First-principles data

ilmenite-type ZnGeO3 (space group R-3)
functional: DFT (r2SCAN)
a-axis lattice thermal conductivity at 300 K (r2SCAN, phonon BTE): 10.81 W/m·K
component of the lattice thermal conductivity tensor along b at 300 K (DFT-r2SCAN, BTE): 10.81 W/m·K
lattice thermal conductivity κL in the c direction at 300 K from the phonon BTE with the r2SCAN functional: 7.21 W/m·K
κ-weighted median phonon MFP (r2SCAN, BTE, 300 K): 46.8 nm
isotopically pure average lattice thermal conductivity at 300 K (r2SCAN, BTE): 9.78 W/m·K
4ph scattering rate Γ_4ph normalised by the total rate for heat-carrying modes at 300 K (BTE with r2SCAN force constants): 9.0 %

triclinic Hg2Mo2O7 (space group P-1, No. 2)
functional: DFT (r2SCAN)
a-axis lattice thermal conductivity at 300 K (r2SCAN, phonon BTE): 2.71 W/m·K
component of the lattice thermal conductivity tensor along b at 300 K (DFT-r2SCAN, BTE): 1.85 W/m·K
lattice thermal conductivity κL in the c direction at 300 K from the phonon BTE with the r2SCAN functional: 2.57 W/m·K
κ-weighted median phonon MFP (r2SCAN, BTE, 300 K): 11.0 nm
isotopically pure average lattice thermal conductivity at 300 K (r2SCAN, BTE): 2.11 W/m·K
4ph scattering rate Γ_4ph normalised by the total rate for heat-carrying modes at 300 K (BTE with r2SCAN force constants): 18.2 %

cubic InP (space group F-43m, No. 216)
functional: r2SCAN+rVV10
a-axis lattice thermal conductivity at 300 K (r2SCAN, phonon BTE): 71.14 W/m·K
component of the lattice thermal conductivity tensor along b at 300 K (DFT-r2SCAN, BTE): 71.14 W/m·K
lattice thermal conductivity κL in the c direction at 300 K from the phonon BTE with the r2SCAN functional: 71.14 W/m·K
κ-weighted median phonon MFP (r2SCAN, BTE, 300 K): 753.4 nm
isotopically pure average lattice thermal conductivity at 300 K (r2SCAN, BTE): 71.85 W/m·K
4ph scattering rate Γ_4ph normalised by the total rate for heat-carrying modes at 300 K (BTE with r2SCAN force constants): 33.4 %
lab value: thermal conductivity 70 W/(m K) (cubic), thermal conductivity 68 W/(m K) (cubic, 300 K)

monoclinic Cd2V2O7 (space group C2/m, No. 12)
functional: DFT (r2SCAN)
a-axis lattice thermal conductivity at 300 K (r2SCAN, phonon BTE): 2.72 W/m·K
component of the lattice thermal conductivity tensor along b at 300 K (DFT-r2SCAN, BTE): 2.16 W/m·K
lattice thermal conductivity κL in the c direction at 300 K from the phonon BTE with the r2SCAN functional: 2.65 W/m·K
κ-weighted median phonon MFP (r2SCAN, BTE, 300 K): 13.1 nm
isotopically pure average lattice thermal conductivity at 300 K (r2SCAN, BTE): 2.54 W/m·K
4ph scattering rate Γ_4ph normalised by the total rate for heat-carrying modes at 300 K (BTE with r2SCAN force constants): 18.3 %

tetragonal Cu2GaAlSe4 (space group I-4, No. 82)
functional: DFT (r2SCAN)
a-axis lattice thermal conductivity at 300 K (r2SCAN, phonon BTE): 6.78 W/m·K
component of the lattice thermal conductivity tensor along b at 300 K (DFT-r2SCAN, BTE): 6.78 W/m·K
lattice thermal conductivity κL in the c direction at 300 K from the phonon BTE with the r2SCAN functional: 6.85 W/m·K
κ-weighted median phonon MFP (r2SCAN, BTE, 300 K): 238.1 nm
isotopically pure average lattice thermal conductivity at 300 K (r2SCAN, BTE): 6.85 W/m·K
4ph scattering rate Γ_4ph normalised by the total rate for heat-carrying modes at 300 K (BTE with r2SCAN force constants): 14.3 %

BeO (space group P42/mnm)
functional: DFT (r2SCAN)
a-axis lattice thermal conductivity at 300 K (r2SCAN, phonon BTE): 160.73 W/m·K
component of the lattice thermal conductivity tensor along b at 300 K (DFT-r2SCAN, BTE): 160.73 W/m·K
lattice thermal conductivity κL in the c direction at 300 K from the phonon BTE with the r2SCAN functional: 296.71 W/m·K
κ-weighted median phonon MFP (r2SCAN, BTE, 300 K): 106.6 nm
isotopically pure average lattice thermal conductivity at 300 K (r2SCAN, BTE): 207.74 W/m·K
4ph scattering rate Γ_4ph normalised by the total rate for heat-carrying modes at 300 K (BTE with r2SCAN force constants): 4.3 %
lab value: BeO (P63mc): thermal conductivity 370 W/(m K) (300 K); BeO (bromellite, P63mc): thermal conductivity 370 W/(m K) (in the basal plane)

orthorhombic perovskite LaCrO3
functional: DFT (r2SCAN)
remark: without scattering by spins
a-axis lattice thermal conductivity at 300 K (r2SCAN, phonon BTE): 6.38 W/m·K
component of the lattice thermal conductivity tensor along b at 300 K (DFT-r2SCAN, BTE): 4.79 W/m·K
lattice thermal conductivity κL in the c direction at 300 K from the phonon BTE with the r2SCAN functional: 6.51 W/m·K
isotopically pure average lattice thermal conductivity at 300 K (r2SCAN, BTE): 5.92 W/m·K
highest principal lattice thermal conductivity (LTC) at 300 K from an r2SCAN phonon BTE calculation: 6.51 W/m·K
lab value: thermal conductivity 0.04 W/(cm K) (perovskite)

ZnGeTeO6 (space group P312)
functional: DFT (r2SCAN)
a-axis lattice thermal conductivity at 300 K (r2SCAN, phonon BTE): 8.93 W/m·K
component of the lattice thermal conductivity tensor along b at 300 K (DFT-r2SCAN, BTE): 8.93 W/m·K
lattice thermal conductivity κL in the c direction at 300 K from the phonon BTE with the r2SCAN functional: 5.52 W/m·K
κ-weighted median phonon MFP (r2SCAN, BTE, 300 K): 27.5 nm
isotopically pure average lattice thermal conductivity at 300 K (r2SCAN, BTE): 7.93 W/m·K
4ph scattering rate Γ_4ph normalised by the total rate for heat-carrying modes at 300 K (BTE with r2SCAN force constants): 12.8 %